Simulation summary

| Crystal | Symmetry | System | measured | Method | Remark | Result |
|---|---|---|---|---|---|---|
| CdHgCl2Br2 | P21/m | -0.8% uniaxial strain along [010] | - | PBE+D3(BJ) | - | energy relative to the unstrained cell 0.210 meV/atom; uniaxial stress, positive in tension -0.244 GPa |
| Nb₆NiZn | Pm3̄, cubic | - | - | PBEsol | - | density of states within about 0.2 eV of the Fermi level 1.395 states/eV per atom |
| Ga₂InP₃ | I4̄m2, tetragonal | +0.75% biaxial strain in the (110) plane | - | PET-OMat-S (machine-learned potential) | - | volume 22.8 Å³ per atom |
| CdO₄Sn₃ | - | free-standing 2D crystal, +2% uniaxial strain in its plane, at right angles to a shortest lattice vector | - | PBEsol | doubtful | electron effective mass 2.29 electron masses |
| ScGe2SbTe5 | P3m1 | - | - | LDA | - | hole mass (harmonic mean over directions) 0.141 m_e |
| CuNi | P4/nmm, tetragonal | - | - | r2SCAN | - | density of states within about 0.2 eV of the Fermi level 0.831 states/eV per atom; mean Fermi velocity 3.215 10⁵ m/s; spin polarisation near the Fermi level -59.78 %; largest spin moment on one atom 0.624 μB |
| Ba₂GaO₆Os | Fm3̄m, cubic | - | - | PBEsol | not the ground state | shear modulus (Hill average) 87.14 GPa; Young's modulus (Hill average) 223.3 GPa; elastic constant C11 258.9 GPa; elastic constant C12 126.0 GPa; elastic constant C44 104.5 GPa; largest spin moment on one atom 1.227 μB |
| gallium mononitride | P6₃/mmc, hexagonal | at 1.5 GPa | GaN (wurtzite, P63mc) at ambient pressure: band gap = 3.5 eV (300 K) | HSE06 | - | computed band gap 2.54 eV |
| tetragonal zirconium(IV) oxide | - | at 4 GPa | ZrO2 (P42/nmc) at ambient pressure: volume = 11.13 Å³/atom (diffraction) | rigid-ion Morse (force field) | doubtful: this method may have relaxed the cell to another structure than the given one | volume 10.9 Å³ per atom |
| In2GaAl3S9 | - | sheet, on the lattice of In2GaSb3S9 | - | PW91 | - | computed band gap 1.82 eV |
| Sc5Al2N7 | R-3m | - | - | PET-OMat-S (machine-learned potential) | - | lowest optical phonon at the zone centre (negative if imaginary) 95.62 cm⁻¹ |
| BaO₆PbZr₂ | Pmm2, orthorhombic | -0.8% uniaxial strain along [001] | - | LAK | - | electron effective mass 0.72 electron masses |